DFT results

Formula & Symmetry & Method & Result & lab value \\
\hline
orthorhombic Er-Pt compound Er$_2$Pt & #62 & r2SCAN & mean atomic volume 23.9 Å³/atom & volume 23.92 Å³/atom (diffraction) \\
Ag2Ni2SbO6 & C2/m & r2SCAN+U & Ag 4d projected DOS at the Fermi level (states/eV per Ag atom) 0.23; Ni 3d projected DOS at the Fermi level (states/eV per Ni atom) 0.36; Sb 5s projected DOS at the Fermi level (states/eV per Sb atom) 0.001; Sb 5p projected DOS at the Fermi level (states/eV per Sb atom) 0.013; O 2p projected DOS at the Fermi level (states/eV per O atom) 0.33 & - \\
orthorhombic ordered K$_{0.75}$Li$_{0.25}$Si & #62 & r2SCAN+SOC & spin-orbit-induced spin splitting in the valence band 0.00 meV; valence-band spin-splitting coefficient α 0.00 eV Å; spin-splitting energy ΔE (CB) 0.00 meV; k-linear conduction-band spin-splitting coefficient 0.00 eV Å & - \\
cubic Ta-Fe-Ga compound TaFe$_4$Ga & #216 & r2SCAN & mean Bader charge on tantalum atoms 0.98 e; mean Bader charge on iron atoms -0.26 e; mean Bader charge on gallium atoms 0.05 e & - \\
tetragonal Sc-Fe-Al compound ScFe$_2$Al$_4$ & #139 & r2SCAN & magnetic moment 0.12 μ_B/atom & - \\
tetragonal La-Ga compound La$_4$Ga & #114 & r2SCAN & logarithmic volume derivative of the magnetic moment 3.60; bulk modulus 27.4 GPa & - \\
trigonal barium yttrium technetium oxide Ba$_3$Y$_2$TcO$_9$ & #164 & r2SCAN & magnetization 0.051 T; spin polarisation at the Fermi level 100 % & - \\
orthorhombic AsOSr$_3$ & #63 & r2SCAN+rVV10 & mean Bader charge on arsenic atoms -2.08 e; mean Bader charge on oxygen atoms -1.55 e & - \\
Hf3MnNi12 & P4/mmm & r2SCAN & mean Bader charge on hafnium atoms 1.59 e; mean Bader charge on manganese atoms 0.70 e; mean Bader charge on nickel atoms -0.46 e & - \\
rhombohedral Sr-Ca-Rh-Zn compound SrCaRhZn & #160 & r2SCAN+rVV10 & electronic DOS at the Fermi energy 0.75 per eV per atom & - \\
monoclinic sodium plutonium tin selenide Na$_2$PuSnSe$_4$ & #10 & r2SCAN+rVV10 & NN Sn–Se separation 2.86 Å; NN Pu–Se separation 2.89 Å; NN Na–Se separation 3.00 Å & - \\
tetragonal Ca-Pd-Ga compound CaPdGa$_6$ & #123 & r2SCAN & modulus of rigidity (G) 25.1 GPa; tensile modulus 67.8 GPa; Poisson's ratio 0.35; crystallographic density D$_x$ 6.25 g/cm³; bulk modulus 73.7 GPa; universal elastic anisotropy index 0.25 & - \\
orthorhombic lanthanum cobalt phosphide La$_2$CoP & #38 & r2SCAN & NN Co–P separation 2.51 Å; NN La–P separation 3.04 Å; NN La–Co separation 3.05 Å & - \\
In2Ga3 & Fdd2 & r2SCAN & mean Bader charge on indium atoms 0.23 e; mean Bader charge on gallium atoms -0.15 e & - \\
tetragonal niobium nickel boride NbNi$_2$B$_2$ & #139 & r2SCAN & incompressibility 284 GPa & - \\
tetragonal chromium rhodium oxide CrRhO$_4$ & #109 & r2SCAN+U & mean atomic volume 10.0 Å³/atom & - \\
Pd2Bi & Cmcm & r2SCAN & theoretical energy band gap 0.00 eV & Pd2Bi (B8_1, P63/mmc): band gap 0 eV (a metal, no gap) \\
C14H8Cl2O2 & P2/c & HSE06 & theoretical energy band gap 3.53 eV & - \\
orthorhombic Mg-Ag-Al compound MgAgAl$_2$ & #63 & r2SCAN & volume-specific absorption cross-section σ$_{abs}$/V of a small sphere in H₂O (400–700 nm) 8.3 μm²/μm³; volume-specific absorption cross-section σ$_{abs}$/V of a small sphere in H₂O (700–1350 nm) 4.2 μm²/μm³ & - \\
hexagonal yttrium nickel phosphide YNiP & #187 & r2SCAN & electronic DOS at the Fermi energy 0.51 per eV per atom & - \\
orthorhombic Cr-Ru-Ir compound CrRu$_2$Ir$_5$ & #42 & r2SCAN+SOC & magnetic anisotropy energy density 1.49 MJ/m³; anisotropy energy E$_{ani}$ 1.0 meV per magnetic atom & - \\
tetragonal hafnium tantalum copper germanide HfTaCu$_2$Ge$_4$ & #99 & r2SCAN & reflectivity at 450 nm 52 %; reflectivity at 550 nm 56 %; reflectivity at 633 nm 59 %; reflectivity at 650 nm 59 % & - \\
KPbLaBr6 & P-31c & r2SCAN+rVV10 shifted to the HSE06 gap & ordinary index n$_o$ at 589 nm (E ⊥ c) 1.89; c-axis refractive index at 589 nm 1.84 & - \\
orthorhombic calcium nickel germanide Ca$_2$Ni$_4$Ge$_3$ & #64 & r2SCAN & mean atomic volume 15.4 Å³/atom & - \\
orthorhombic copper manganese vanadium sulfide CuMnVS$_4$ & #74 & r2SCAN & bulk resistivity times mean free path along the axis where the product is largest 72.4 ×10⁻¹⁶ Ω m²; spin polarization of the current 100 % & - \\
cubic copper cobalt oxide Cu$_3$Co$_4$O$_{12}$ & #204 & r2SCAN+U & per-atom electron population of the occupied Cu(3d) states 9.0; barycentre of the filled part of the Cu 3d band referenced to the Fermi energy -3.41 eV; per-atom electron population of the occupied Co(3d) states 7.0; barycentre of the filled part of the Co 3d band referenced to the Fermi energy -3.29 eV; per-atom electron population of the occupied O(2p) states 4.9; barycentre of the filled part of the O 2p band referenced to the Fermi energy -3.84 eV & - \\
V4OF11 & P1 & r2SCAN+U shifted to the HSE06 gap & refractive index extrapolated to infinite wavelength 1.73; optical permittivity ε$_{opt}$ 3.00; refractive index at 589 nm 1.82; long-wavelength Δn 0.264; birefringence at a wavelength of 589 nm 0.349; photon energy at which the direct absorption coefficient reaches 1 μm⁻¹ 2.85 eV & - \\
triclinic C$_7$H$_{10}$N$_2$O$_2$ & #2 & HSE06 & theoretical energy band gap 5.86 eV & - \\
Zr3Cu4Ga4 & Immm & r2SCAN & imaginary part of the interband dielectric function at 0.5 eV 41; imaginary part of the interband dielectric function at 0.75 eV 45; imaginary part of the interband dielectric function at 1 eV 39; imaginary part of the interband dielectric function at 1.25 eV 31; imaginary part of the interband dielectric function at 1.5 eV 22; imaginary part of the interband dielectric function at 2 eV 20 & - \\
tetragonal manganese silicide Mn$_3$Si$_4$ & #139 & r2SCAN & average interband contribution to Im(ε) in the 800–2500 nm range 12 & - \\
orthorhombic rubidium thallium copper oxide RbTl$_2$CuO$_2$ & #58 & HSE06 & theoretical minimum direct energy gap 1.33 eV; theoretical energy gap including spin-orbit interaction 1.11 eV; theoretical minimum direct band gap with spin-orbit coupling 1.30 eV & - \\
rhombohedral CuO$_{24}$P$_6$Sb$_3$ & #146 & r2SCAN & stiffness coefficient c$_{11}$ 139 GPa; stiffness coefficient c$_{12}$ 23.8 GPa; stiffness coefficient c$_{13}$ 54.3 GPa; stiffness coefficient c$_{33}$ 121 GPa; stiffness coefficient c$_{44}$ 57.8 GPa; stiffness coefficient c$_{14}$ -8.2 GPa & - \\